Computed values

DFT-PBE predicts that tetragonal BaSrHf₂O₆ [P4/mmm] has an average volume per atom of 14.6 Å^3/atom. WC gives δ-WC an average volume per atom of 10.3 Å^3/atom. When it is measured, the volume is 10.32 Å³/atom (diffraction). DFT-PBEsol gives rhombohedral Cs₂GeCl₃I₃ [R3m] (uniaxial [0001] strain of +1.5%) a calculated minimum direct band gap of 0.228 eV. DFT-r2SCAN predicts that cubic ScBi [Fm-3m] (at the lattice parameters of ScSb) has a mean density of states in a window of roughly ±0.2 eV centred on EF of 0.158 states/eV per atom and a mean carrier speed at the Fermi energy of 6.815 10⁵ m/s. DFT-PBEsol predicts that sulvanite-type Cu3TaSe4 [P-43m] (+2.4% uniaxial strain along [111]) has a min. optical phonon freq. at Γ (imag. as negative) of 74.59 1/cm, an average ε∞ of 7.425, a n_avg (long-wavelength limit, mean over directions) of 2.725 and a refractive index difference ne − no of 0.024. DFT-PBEsol gives tetragonal Sr₂ZrTiO₆ [P4/mmm] an average volume per atom of 12.9 Å^3/atom. DFT (LDA) predicts that tetragonal Ti₂Fe₄SnC [P4/mmm] (pressure: 5 GPa) has a calculated band gap Eg of 0.00 eV. DFT-PBEsol gives rhombohedral Ti₃V₂N₅ [R-3m] (pressure: 20 GPa) (remark: doubtful) a mean density of states in a window of roughly ±0.2 eV centred on EF of 0.452 states/eV per atom. HSEsol gives half-Heusler HfPtGe a calculated band gap Eg of 1.55 eV. DFT-PBE predicts that trigonal In₂Ga₅AlN₈ [P3m1] (+0.8% isotropic strain within the (0001) plane) has a me* of 0.12 m_0. DFT-PBEsol predicts that GeSi3O8 [C2] (-1% biaxial strain in the (001) plane) has a me* of 0.61 m_0. DFT-PBEsol predicts that geversite (PtSb₂) has an enthalpy of formation of -0.50 eV per atom. As measured, it has a formation enthalpy of -159.6 kJ/mol (powder, high-temperature direct synthesis calorimetry).